Computed values

Na4AuHCl2 (space group P2/m) / LDA (VWN) / mean electron mass: 0.29 m_e
GaAl2As2Bi (space group Cm) / DFT (r2SCAN) / density: 5.215 g/cm³ / mean distance to the nearest neighbour: 2.503 Å / lattice constant a: 13.81 Å / lattice constant b: 4.169 Å / lattice constant c: 5.894 Å / β of the conventional cell: 115.2 °
A15 Fe (space group Pm-3n), biaxial ε_∥ = +1.2%, (001) plane / optB86b-vdW / net moment: 2.35 μB/atom; vs measured: unstrained Fe (bcc ferrite (α)): saturation moment per atom 2.22 μB
rhombohedral CNi₃, +2% [11-20] uniaxial strain / HSEsol / volume: 9.3 Å³/atom
V₂MoO₈ (vanadium molybdenum oxide) (space group Cmm2), -2% [001] uniaxial strain / DFT (r2SCAN) / calculated band gap: 1.16 eV
La2AlSi (space group Amm2) / MACE-MPA-0 (machine-learned potential) / energy of formation: -0.60 eV/atom
Hf₂TiSnSe₈ (hafnium titanium tin selenide) (space group C2/m) / DFT (r2SCAN) / density of states within about 0.4 eV of the Fermi level: 0.194 states/eV per atom
Al₃Bi₂GaP₂ (space group R3m), biaxial ε_∥ = -0.75%, (0001) plane / r²SCAN+SOC / energy relative to the unstrained cell: 1.188 meV/atom / mean in-plane stress, positive in tension: -0.991 GPa
AsInO₄ (space group Cmcm) / hybrid DFT (HSE06) / transverse speed of sound in a polycrystal: 2.931 km/s / elastic Debye temperature: 410.3 K
CSbTi₂ (space group R-3m) / PBEsol+DMFT / largest lasting moment of a d shell in the paramagnet: 0.131 μB / largest instantaneous moment of a d shell: 1.587 μB / mass enhancement of the quasiparticles: 1.144
Mo-Au compound MoAu (space group P2₁/m) / AM05 / mean Fermi velocity: 5.876 10⁵ m/s
Y-Mo-Al compound Y₄MoAl₃ (space group I4/mmm) / PET-OMat-S (machine-learned potential) / lowest optical phonon at the zone centre (negative if imaginary): 62.60 cm⁻¹
Al₂Mg₂SeTe₄ (space group P-3m1), -0.5% [1-100] uniaxial strain / PET-OMAD-S+D3(BJ) (machine-learned potential) (remark: without LO-TO splitting) / top optical phonon: 418 cm-1
Ba₄Cl₅Sb (space group Immm) / DFT (PBEsol) (remark: doubtful) / static permittivity: 9.8
BaMgGe (barium magnesium germanide) (space group P4/nmm) / DFT (r2SCAN) / volume: 28.7 Å³/atom; vs measured: volume 28.42 Å³/atom (diffraction)
AsCd₄Cs₂K₂P₃ (space group Cm) / PET-MAD-S 1.6 (machine-learned potential) / transverse speed of sound in a polycrystal: 2.214 km/s / elastic Debye temperature: 233.1 K
PbTa₂O₆ (lead tantalum oxide) (space group P4/mmm), +1.5% [001] uniaxial strain / r²SCAN0 / calculated band gap: 4.24 eV
Ba2TiSnO6 (space group Fm-3m), at 1.5 GPa / BLYP / volume: 14.3 Å³/atom
Al-Rh-Pd-Zn compound AlRhPdZn (space group F-43m) / PET-OMAD-S (machine-learned potential) / bulk modulus: 174 GPa
MnZnSn₂O₆ (manganese zinc tin oxide) (space group R3) / MACE-MPA-0 (machine-learned potential) / volume: 12.3 Å³/atom
Ta-W-Cu compound Ta₂WCu (space group Fm-3m) / rMS-RPBEl / volume: 16.0 Å³/atom
NOP (space group Cc) / DFT (LDA) / volume: 11.8 Å³/atom
BaFScSi (space group P4/nmm), biaxial ε_∥ = +0.75%, (100) plane / DFT (PBEsol) / lowest optical phonon at the zone centre (negative if imaginary): 61.43 cm⁻¹
CeClTe (space group P4/nmm) / PBEsol+SOC / net moment: 0.31 μB/atom
Ag3ZrF7 (space group Cm) / DFT (r2SCAN) / density: 5.692 g/cm³ / mean distance to the nearest neighbour: 2.145 Å / lattice constant a: 7.727 Å / lattice constant b: 7.614 Å / lattice constant c: 6.272 Å / β of the conventional cell: 120.0 °
HfO₈SiZr₂ (space group I-42m), at 20 gigapascals / hybrid DFT (HSE06) / calculated smallest direct gap: 6.380 eV
AlCuHg₂S₂Se₂ (space group Fmm2) / DFT (r2SCAN) / mean electron mass: 0.07 m_e
KNbO3 (space group P4mm) / DFT (r2SCAN) (remark: without LO-TO splitting) / top optical phonon: 618 cm-1; vs measured: KNbO3 (orthorhombic perovskite, Amm2): highest zone-centre phonon 601 cm⁻¹ (ceramic, Raman)
Li-Zr-Rh-Sn compound LiZrRhSn (space group F-43m) / DFT (r2SCAN) (remark: doubtful) / hole mass (harmonic mean over directions): 0.901 m_e
GaIn₃P₂Sb₂ (space group Cm) / PET-OMAD-S (machine-learned potential) (remark: without LO-TO splitting) / top optical phonon: 314 cm-1
Ba-Bi compound Ba₂Bi₃ (space group C2/m) / optPBE-vdW / volume: 39.9 Å³/atom; vs measured: Ba2Bi3 (Immm): volume 38.43 Å³/atom (293 K, diffraction)
Cs4H4TeS3 (space group Cm), on the lattice of Rb4H4TeS3 / DD-PBE0 / calculated smallest direct gap: 2.913 eV